crystal; space group; method; remark; result; lab value
TlFeTe2; C2/c; r2SCAN+rVV10; -; formation energy -0.14 eV/atom; -
Ba2V3(BF4)F18; R3; HSE06; -; volume 30.4 Å³/atom; -
monoclinic SnGeSe3; #12; rev-vdW-DF2; -; formation energy -0.28 eV/atom; -
orthorhombic CrVO4; Cmcm; r2SCAN+U; -; "largest atomic moment 2.38 μB; magnetisation 0.00 T; lead of parallel spins over the best other order -8 meV per magnetic atom"; ordered moment 2.1 μB (powder, for Cr, 4.2 K, low-resolution neutron diffraction)
cubic LaMo4Sb12; #204; r2SCAN; -; "density 7.24 g/cm³; energy above competing phases 153 meV/atom; cohesive energy 3.38 eV/atom; states at Fermi level 0.35 per eV per atom"; -
monoclinic Ti2V3N5; #12; r2SCAN; -; "shear modulus 189 GPa; Young's modulus 460 GPa"; -
monoclinic palladium selenite; #11; vdW-DF-cx; -; net magnetic moment 0.00 μB/atom; -
orthorhombic SrPrTc2O5N; #23; r2SCAN; 4f moments left out; "largest atomic moment 1.16 μB; magnetisation 0.00 T; lead of parallel spins over the best other order -174 meV per magnetic atom"; -